## WVC₂ [Pmm2], +2.4% [001]/[100] shear strain
SCAN results
electronic density of states near the Fermi level (within about 0.2 eV): 0.731 states/eV per atom
mean Fermi speed: 2.941 10⁵ m/s

## TaWMoAs₃ [P-6m2]
PET-OMAD-S (machine-learned potential) results
remark: without LO-TO splitting
ω_max(Γ): 295 1/cm

## MoReSe₄, nanosheet, +2.25% uniaxial strain along the shortest lattice vector, other dimensions fixed
WC results
electronic density of states near the Fermi level (within about 0.2 eV): 0.566 states/eV per atom

## BaAg₃Ga₄ [P4/mmm]
PBE results
electronic density of states near the Fermi level (within about 0.2 eV): 0.485 states/eV per atom

## ordered SnS₁.₅Se₀.₅ [P2₁/m], -1.5% equibiaxial strain in (001)
PBE0@PBE results
calculated direct gap E_g,dir: 2.214 eV

## LaB2O4Cl [P-1], at 12 GPa
MACE-MPA-0 (machine-learned potential) results
mean atomic volume: 12.1 Å^3/atom
measured: LaB2O4Cl (P-1) at ambient pressure: volume = 13.53 Å³/atom (diffraction)

## NaAgCl₂ [R3m]
PBEsol results
bulk elastic modulus: 26 GPa

## MnFe₃Ni₄ [I4/mmm]
PET-OMat-S (machine-learned potential) results
mean atomic volume: 11.3 Å^3/atom

## LaSc₅Al₂O₁₂ [Cm]
SevenNet-0 (machine-learned potential) results
remark: without LO-TO splitting
ω_max(Γ): 751 1/cm

## V₃B₄ [Immm], +2% equibiaxial strain in (010)
PET-MAD-S 1.6 (machine-learned potential) results
mean atomic volume: 8.7 Å^3/atom
measured: unstrained V3B4 (Immm): volume = 8.52 Å³/atom (diffraction)

## ScAlO3 [Cm]
r2SCAN+D3(BJ) results
calculated direct gap E_g,dir: 3.607 eV

## CdSnO₃ (cadmium metastannate) [R32], ε_[1-100] = +2.25%, uniaxial
PBEsol results
electron effective mass m*: 0.15 m_e

## Hf₃SiO₈ [Immm], -0.75% equibiaxial strain in (100)
r2SCAN results
electron effective mass m*: 0.93 m_e

## Fe₂PtNi [Pmmm], +1.6% equibiaxial strain in (010)
MACE-MPA-0 (machine-learned potential) results
total energy per atom referenced to zero strain: 4.007 meV atom⁻¹
avg. in-plane stress (+ = tension): 3.081 GPa

## InAlN2 [Cm]
LDA results
mean atomic volume: 12.5 Å^3/atom

## RbAgO [I4/mmm], -1.5% biaxial strain in the (100) plane
r2SCAN results
c-axis lattice parameter: 5.714 Å
calculated density: 4.834 g/cm^3
⟨d_NN⟩: 2.307 Å
d_min(O–first shell): 2.049 Å
maximum distance from O to its first-shell neighbors: 2.050 Å
strain perpendicular to the (100) plane: 1.240 %
measured: unstrained RbAgO (I4/mmm): a = 10.025, c = 5.67 Å (diffraction)